Calculated properties

PBEsol predicts that B4NAs3 (Pmm2) (remark: without LO-TO splitting) has a highest phonon wavenumber at q = 0 (without LO–TO splitting) of 881 1/cm.

r2SCAN predicts that MgTiAuZn intermetallic (F-43m, cubic) (remark: without LO-TO splitting) has a highest phonon wavenumber at q = 0 (without LO–TO splitting) of 270 1/cm.

EAM (force field) gives Ti2CuAg3 (P-6m2) (remark: without LO-TO splitting) a highest phonon wavenumber at q = 0 (without LO–TO splitting) of 294 1/cm.

HSE06 gives TiPt2Ga (P63/mmc) (remark: without LO-TO splitting) a highest phonon wavenumber at q = 0 (without LO–TO splitting) of 247 1/cm.

PET-OMat-S (machine-learned potential) gives BaSrAu2 (P4/mmm) (remark: without LO-TO splitting) a highest phonon wavenumber at q = 0 (without LO–TO splitting) of 115 1/cm.

r2SCAN gives PbO2 (plumbic oxide) (C2/m, monoclinic) (+3% strain applied along the [010] axis) (remark: without LO-TO splitting) a highest phonon wavenumber at q = 0 (without LO–TO splitting) of 634 1/cm. When unstrained PbO2 (P42/mnm) is measured, the highest zone-centre phonon is 653 cm⁻¹ (Raman).

PET-OMAD-S (machine-learned potential) predicts that LaPdZnPb2 intermetallic (I-4m2, tetragonal) (remark: without LO-TO splitting) has a highest phonon wavenumber at q = 0 (without LO–TO splitting) of 148 1/cm.

r²SCAN+D3(BJ)-ATM gives Rb2LaScS4 (P2/m) (remark: without LO-TO splitting) a highest phonon wavenumber at q = 0 (without LO–TO splitting) of 284 1/cm.